Computed values

rock-salt AgF (Fm-3m) / GGA-PBEsol / average volume per atom: 14.5 Å³ per atom; vs observed: volume = 14.89 Å³/atom (diffraction)
trigonal AlYO₃ (P3m1) / GGA-PBEsol / CBM effective mass: 0.38 mₑ
tetragonal RuCu (P4/mmm) / GGA-PBE / mass density: 10.41 g/cm^3 / mean NN distance: 2.559 Å / lattice constant a: 2.559 Å / unit-cell parameter c: 4.010 Å / average Cu-site bond length (12 nearest neighbors): 2.653 Å
trigonal CdTiNSb (P3m1) / GGA-PBE / average volume per atom: 23.4 Å³ per atom
dolomite-type CaB₂SnO₆ / PET-OMAD-S (machine-learned potential) / average volume per atom: 11.0 Å³ per atom; vs observed: volume = 10.96 Å³/atom (diffraction)
rhombohedral FeAg (R-3m), (10-10) in-plane biaxial strain of -0.8% / GGA-PBE / unit-cell parameter c: 13.77 Å / mass density: 9.065 g/cm^3 / mean NN distance: 2.726 Å / d_min(Fe–first shell): 2.726 Å / distance from Fe to its farthest first-shell neighbor: 2.791 Å / εzz (z normal to the (10-10) plane): 0.720 %
InN / PET-OMAD-S (machine-learned potential) / average volume per atom: 15.5 Å³ per atom; vs observed: volume = 15.39 Å³/atom (diffraction)
hexagonal Ta₂NbN₃ (P-6), (0001) in-plane biaxial strain of -1.2% / GGA-PBE (remark: doubtful) / density of electronic states g(E) within roughly 0.2 eV on either side of the Fermi level: 0.106 states/eV per atom